crystal; space group; system; functional; remark; V/N [Å³ per atom]; measured
CdHgIn2Al2O8; Pm, #6; biaxial ε_∥ = -2.4%, (001) plane; AM05; -; 12.2; -
Cs2NaAlF6; Fm-3m, #225; -; CHGNet 0.3.0 (machine-learned potential); -; 16.6; Cs2NaAlF6 (R-3m): volume = 16.42 Å³/atom (diffraction)
Ga4PN3; P-43m, #215; -; DFT (r2SCAN); -; 13.4; -
Al (aluminum); I4/mmm, #139; -; CHGNet 0.3.0 (machine-learned potential); -; 18.6; Al (Fm-3m): volume = 16.60 Å³/atom (diffraction)
Mn2SSe; P4mm, #99; biaxial ε_∥ = +0.5%, (001) plane; rVV10; -; 21.0; -
In2AlN2Sb; P3m1, #156; -; DFT-PBEsol; -; 18.0; -
TaWCo6; P-6m2; -; DFT (LDA); -; 11.0; -
KFe2As2; I4/mmm, #139; -; SevenNet-0 (machine-learned potential); -; 19.9; -
RuNbP2; P3m1, #156; under 6 GPa; DFT-PBE; -; 17.1; -
Mg3ZnF8; C2/m, #12; -; SevenNet-l3i5 (machine-learned potential); -; 11.5; -
Pb3SSe2; P-3m1, #164; -; CHGNet 0.3.0 (machine-learned potential); -; 29.1; -
tetragonal lead titanate; P4mm, #99; +2.4% uniaxial strain parallel to [110]; DFT-PBEsol; -; 12.5; unstrained PbTiO3 (P4mm): volume = 12.63 Å³/atom (diffraction)
NbMoN2; Pmm2, #25; biaxial ε_∥ = -3.6%, (001) plane; DFT-PBE; -; 10.0; -
Cd2Zn3O5; R3m, #160; -; DFT-PBE; -; 14.1; -
KInZr2O6; P4/mmm, #123; under 5 GPa; PET-MAD-S 1.6 (machine-learned potential); -; 13.5; -
InGaGe; P63/mmc, #194; -; PET-OMat-S (machine-learned potential); doubtful: it relaxed to a cell whose proportions differ from the given one's by over 8%; 24.9; -
Li2Cr3SO8; R-3m; -; PET-OMat-S (machine-learned potential); -; 10.4; -
CsCl-type LiAg; Pm-3m; -1% uniaxial strain along [110]; r2SCAN+D4; -; 15.3; unstrained LiAg (Pm-3m): volume = 15.90 Å³/atom (diffraction)
Li2GeTeO6; R3, #146; biaxial ε_∥ = -1%, (0001) plane; DFT-PBE; -; 9.7; -
Pb2Ga2Te5; P-3m1, #164; -; r2SCAN+rVV10; -; 30.1; -
Ruddlesden-Popper Sr3Mo2O7; -; -; revPBE; -; 14.0; -
Ta3AlC2 MAX phase; -; biaxial ε_∥ = +0.75%, (10-10) plane; SevenNet-0 (machine-learned potential); -; 13.5; unstrained Ta3AlC2 (P63/mmc): volume = 13.32 Å³/atom (293 K, diffraction)
BaHgF2Cl2; R-3m, #166; -; PET-OMAD-S+D3(BJ) (machine-learned potential); -; 23.8; -
KBiZr2O6; Amm2, #38; under 8 GPa; DFT-PBEsol; -; 13.6; -